{"compound": "WC-type MoN", "space_group": "P-6m2", "system": "+2.4% biaxial strain in the (0001) plane", "method": "DFT-r2SCAN", "a-axis lattice constant [Å]": 2.930, "lattice parameter c [Å]": 2.802, "theoretical density [g cm⁻³]": 8.764, "mean nearest-neighbour distance [Å]": 2.197, "shortest N–neighbor distance in the first coordination shell [Å]": 2.197, "longest N bond length in the first coordination shell [Å]": 2.197, "measured": "unstrained MoN (Bh (WC type), P-6m2): a = 2.86, c = 2.8 Å; unstrained MoN (phase not stated): density = 9180 kg/m³"}
{"compound": "hexagonal AgAl", "space_group": "P-6m2", "system": "biaxially strained by -2% in the (0001) plane", "method": "DFT-PBEsol", "a-axis lattice constant [Å]": 2.860, "lattice parameter c [Å]": 4.478, "theoretical density [g cm⁻³]": 7.060, "mean nearest-neighbour distance [Å]": 2.782, "shortest Al–neighbor distance in the first coordination shell [Å]": 2.782, "longest Al bond length in the first coordination shell [Å]": 2.860}
{"compound": "cubic Sr2MnFeO6", "space_group": "Fm-3m", "system": "under 2.5 GPa pressure", "method": "DFT-PBE", "a-axis lattice constant [Å]": 7.674, "theoretical density [g cm⁻³]": 5.614, "mean nearest-neighbour distance [Å]": 2.075, "shortest Mn–neighbor distance in the first coordination shell [Å]": 1.923, "longest Mn bond length in the first coordination shell [Å]": 1.923, "volume change [%]": -1.551}
{"compound": "CoFe", "space_group": "R-3m", "system": "+1.5% uniaxial strain along [0001]", "method": "DFT-PBEsol", "a-axis lattice constant [Å]": 2.478, "lattice parameter c [Å]": 12.26, "theoretical density [g cm⁻³]": 8.770, "mean nearest-neighbour distance [Å]": 2.478, "shortest Co–neighbor distance in the first coordination shell [Å]": 2.478, "longest Co bond length in the first coordination shell [Å]": 2.495, "measured": "unstrained CoFe (phase not stated): density = 8.3 g/cm³ (Permendur, nominal 50% Co)"}
{"compound": "hexagonal Ni2In", "method": "DFT-PBE", "a-axis lattice constant [Å]": 4.310, "lattice parameter c [Å]": 5.248, "theoretical density [g cm⁻³]": 9.133, "mean nearest-neighbour distance [Å]": 2.534, "measured": "a = 4.179, c = 5.131 Å (β, Ni2In type)"}
{"compound": "rhombohedral AgNiAsCl", "space_group": "R3m", "system": "biaxially strained by +0.75% in the (0001) plane", "method": "DFT-PBEsol", "a-axis lattice constant [Å]": 3.288, "lattice parameter c [Å]": 22.43, "theoretical density [g cm⁻³]": 6.571, "mean nearest-neighbour distance [Å]": 2.393, "shortest Ni–neighbor distance in the first coordination shell [Å]": 2.307, "longest Ni bond length in the first coordination shell [Å]": 2.502}
{"compound": "monoclinic FeCo2Nb2O8", "space_group": "C2/c", "method": "PBE+U", "a-axis lattice constant [Å]": 19.45, "b lattice parameter [Å]": 6.053, "lattice parameter c [Å]": 5.180, "angle β between the conventional lattice vectors a and c [degrees]": 90.70}
{"compound": "rhombohedral MgMnPCl", "space_group": "R3m", "method": "PBE+D3(BJ)", "remark": "not the ground state", "a-axis lattice constant [Å]": 3.725, "lattice parameter c [Å]": 18.77, "theoretical density [g cm⁻³]": 3.217, "mean nearest-neighbour distance [Å]": 2.490}
{"compound": "AlBN2", "space_group": "P3m1", "system": "-2% biaxial strain in the (0001) plane", "method": "DFT-PBEsol", "a-axis lattice constant [Å]": 2.785, "lattice parameter c [Å]": 9.410, "theoretical density [g cm⁻³]": 3.458, "mean nearest-neighbour distance [Å]": 1.648, "shortest N–neighbor distance in the first coordination shell [Å]": 1.518, "longest N bond length in the first coordination shell [Å]": 1.892}
{"compound": "tetragonal InGaY2N4", "space_group": "P-42m", "method": "DFT-PBE", "a-axis lattice constant [Å]": 5.087, "lattice parameter c [Å]": 4.962, "theoretical density [g cm⁻³]": 5.411, "mean nearest-neighbour distance [Å]": 2.112, "shortest Y–neighbor distance in the first coordination shell [Å]": 2.246, "longest Y bond length in the first coordination shell [Å]": 2.246}
{"compound": "K3Li3PAs", "space_group": "R3m", "system": "-0.8% biaxial strain in the (0001) plane", "method": "DFT-PBEsol", "a-axis lattice constant [Å]": 5.809, "lattice parameter c [Å]": 21.79, "theoretical density [g cm⁻³]": 1.908, "mean nearest-neighbour distance [Å]": 2.770, "shortest K–neighbor distance in the first coordination shell [Å]": 3.233, "longest K bond length in the first coordination shell [Å]": 4.031}
{"compound": "orthorhombic K2VF7", "space_group": "Pmmn", "method": "PBE+U", "a-axis lattice constant [Å]": 5.728, "b lattice parameter [Å]": 5.770, "lattice parameter c [Å]": 9.975}
{"compound": "orthorhombic VNF", "space_group": "Cmmm", "method": "DFT-PBEsol", "remark": "not the ground state", "a-axis lattice constant [Å]": 6.268, "b lattice parameter [Å]": 6.962, "lattice parameter c [Å]": 2.872, "theoretical density [g cm⁻³]": 4.449, "mean nearest-neighbour distance [Å]": 1.917}
{"compound": "wurtzite CdSe", "method": "DFT-PBE", "a-axis lattice constant [Å]": 4.388, "lattice parameter c [Å]": 7.160, "theoretical density [g cm⁻³]": 5.325, "mean nearest-neighbour distance [Å]": 2.685, "shortest Se–neighbor distance in the first coordination shell [Å]": 2.685, "longest Se bond length in the first coordination shell [Å]": 2.691, "measured": "a = 6.05 Å, density = 5.68 g/cm³ (hexagonal, class 6mm)"}
{"compound": "orthorhombic YAlZrO5", "space_group": "Amm2", "system": "under 6 GPa pressure", "method": "DFT-r2SCAN", "a-axis lattice constant [Å]": 10.45, "b lattice parameter [Å]": 3.826, "lattice parameter c [Å]": 10.38, "theoretical density [g cm⁻³]": 4.593, "mean nearest-neighbour distance [Å]": 1.968, "average distance from the Y site to its 6 nearest neighbors [Å]": 2.189}
{"compound": "orthorhombic BaAl2Si2", "space_group": "Pnma", "system": "biaxially strained by -0.75% in the (001) plane", "method": "DFT-PBE", "a-axis lattice constant [Å]": 10.02, "b lattice parameter [Å]": 4.230, "lattice parameter c [Å]": 10.95, "theoretical density [g cm⁻³]": 3.541, "mean nearest-neighbour distance [Å]": 2.679, "shortest Si–neighbor distance in the first coordination shell [Å]": 2.508, "measured": "BaAl2Si2 (Pnma): a = 10.081, b = 4.227, c = 10.874 Å (90 K, diffraction, on the paper's own axes)"}
{"compound": "tetragonal MgCdZn2O4", "space_group": "P4/mmm", "method": "DFT (LDA)", "a-axis lattice constant [Å]": 3.083, "lattice parameter c [Å]": 8.663, "theoretical density [g cm⁻³]": 6.686, "mean nearest-neighbour distance [Å]": 2.079}
{"compound": "monoclinic Ag2PbHfS4", "space_group": "C2/m", "method": "DFT-PBEsol", "a-axis lattice constant [Å]": 13.59, "b lattice parameter [Å]": 3.722, "lattice parameter c [Å]": 7.269, "theoretical density [g cm⁻³]": 6.878, "mean nearest-neighbour distance [Å]": 2.612, "angle β between the conventional lattice vectors a and c [degrees]": 106.6}
{"compound": "monoclinic NiFe", "space_group": "C2/m", "system": "biaxially strained by -0.75% in the (001) plane", "method": "DFT-PBEsol", "a-axis lattice constant [Å]": 8.137, "b lattice parameter [Å]": 2.459, "lattice parameter c [Å]": 4.346, "theoretical density [g cm⁻³]": 8.873, "mean nearest-neighbour distance [Å]": 2.407, "shortest Fe–neighbor distance in the first coordination shell [Å]": 2.407, "measured": "unstrained NiFe (tetrataenite, P4/mmm): density = 8.275 g/cm³ (calculated from cell)"}
{"compound": "trigonal Se", "space_group": "P3221", "system": "at 1 GPa", "method": "PBE+D3(BJ)", "a-axis lattice constant [Å]": 3.973, "lattice parameter c [Å]": 5.143, "theoretical density [g cm⁻³]": 5.596, "mean nearest-neighbour distance [Å]": 2.453, "average distance from the Se site to its 6 nearest neighbors [Å]": 2.897, "measured": "Se (α, blue, hexagonal, P3121) at ambient pressure: density = 4.79 g/cm³ (293 K); Se (γ, A8, P3121) at ambient pressure: a = 4.366, c = 4.954 Å (298 K)"}
{"compound": "trigonal In7GaTeSe7", "space_group": "P3m1", "method": "rev-vdW-DF2", "a-axis lattice constant [Å]": 4.063, "lattice parameter c [Å]": 33.51, "theoretical density [g cm⁻³]": 5.386, "mean nearest-neighbour distance [Å]": 2.668, "shortest In–neighbor distance in the first coordination shell [Å]": 2.631, "longest In bond length in the first coordination shell [Å]": 2.810}
{"compound": "DyV8As5", "space_group": "Pmmn", "method": "DFT-PBE", "a-axis lattice constant [Å]": 3.339, "b lattice parameter [Å]": 12.14, "lattice parameter c [Å]": 10.78}
{"compound": "tetragonal BiNiO3", "space_group": "P4mm", "method": "DFT-PBE", "a-axis lattice constant [Å]": 3.774, "lattice parameter c [Å]": 4.140, "theoretical density [g cm⁻³]": 8.890, "mean nearest-neighbour distance [Å]": 2.010}
{"compound": "tetragonal LaYAl2O6", "space_group": "P4/mmm", "method": "DFT-PBEsol", "a-axis lattice constant [Å]": 5.271, "lattice parameter c [Å]": 3.718, "theoretical density [g cm⁻³]": 6.071, "mean nearest-neighbour distance [Å]": 2.014, "shortest Al–neighbor distance in the first coordination shell [Å]": 1.859, "longest Al bond length in the first coordination shell [Å]": 1.864}
{"compound": "cubic BaSnO3", "space_group": "Pm-3m", "method": "DFT-PBEsol", "a-axis lattice constant [Å]": 4.135, "theoretical density [g cm⁻³]": 7.140, "mean nearest-neighbour distance [Å]": 2.239, "measured": "a = 4.13 Å (powder XRD), density = 7.238 g/cm³"}
{"compound": "zeta′-Au5Sn", "system": "biaxially strained by -1.5% in the (0001) plane", "method": "DFT-PBE", "a-axis lattice constant [Å]": 5.085, "lattice parameter c [Å]": 15.00, "theoretical density [g cm⁻³]": 16.36, "mean nearest-neighbour distance [Å]": 2.917, "shortest Sn–neighbor distance in the first coordination shell [Å]": 2.937, "longest Sn bond length in the first coordination shell [Å]": 3.027, "measured": "unstrained Au5Sn (ζ', R32): density = 16300 kg/m³; unstrained Au5Sn (R32): a = 5.092, c = 14.333 Å (diffraction)"}
{"compound": "hexagonal TaTiN2", "space_group": "P-6", "method": "DFT-PBEsol", "a-axis lattice constant [Å]": 5.112, "lattice parameter c [Å]": 5.674, "theoretical density [g cm⁻³]": 9.964, "mean nearest-neighbour distance [Å]": 2.053}
{"compound": "rhombohedral Ta6NbC7", "space_group": "R-3m", "system": "under 9 GPa pressure", "method": "DFT-PBEsol", "a-axis lattice constant [Å]": 3.117, "lattice parameter c [Å]": 53.43, "theoretical density [g cm⁻³]": 13.99, "mean nearest-neighbour distance [Å]": 2.201, "shortest Nb–neighbor distance in the first coordination shell [Å]": 2.211, "longest Nb bond length in the first coordination shell [Å]": 2.211}
{"compound": "cubic Bi2Os2O7", "space_group": "Fd-3m", "method": "DFT-r2SCAN", "a-axis lattice constant [Å]": 10.38, "theoretical density [g cm⁻³]": 10.83, "mean nearest-neighbour distance [Å]": 2.071}
{"compound": "trigonal HfSnSe4", "space_group": "P-3m1", "system": "biaxially strained by -1.6% in the (0001) plane", "method": "PBE+D3(BJ)", "a-axis lattice constant [Å]": 3.712, "lattice parameter c [Å]": 12.29, "theoretical density [g cm⁻³]": 6.941, "mean nearest-neighbour distance [Å]": 2.681, "shortest Sn–neighbor distance in the first coordination shell [Å]": 2.695, "longest Sn bond length in the first coordination shell [Å]": 2.695}
{"compound": "orthorhombic WMoO6", "space_group": "Pmc21", "system": "-0.5% [010] uniaxial strain", "method": "rVV10", "a-axis lattice constant [Å]": 3.750, "b lattice parameter [Å]": 3.856, "lattice parameter c [Å]": 14.22, "theoretical density [g cm⁻³]": 6.071, "mean nearest-neighbour distance [Å]": 1.792, "shortest Mo–neighbor distance in the first coordination shell [Å]": 1.685}
{"compound": "SrZrO3", "space_group": "Pnma", "system": "-2% uniaxial strain along [010]", "method": "DFT-r2SCAN", "a-axis lattice constant [Å]": 5.867, "b lattice parameter [Å]": 8.054, "lattice parameter c [Å]": 5.835, "theoretical density [g cm⁻³]": 5.465, "mean nearest-neighbour distance [Å]": 2.173, "shortest Sr–neighbor distance in the first coordination shell [Å]": 2.503, "measured": "SrZrO3 (orthorhombic perovskite, Pnma): a = 5.821, b = 8.208, c = 5.801 Å (Pnma setting, powder XRD, on the paper's own axes); unstrained SrZrO3 (Pnma): density = 5.48 g/cm³"}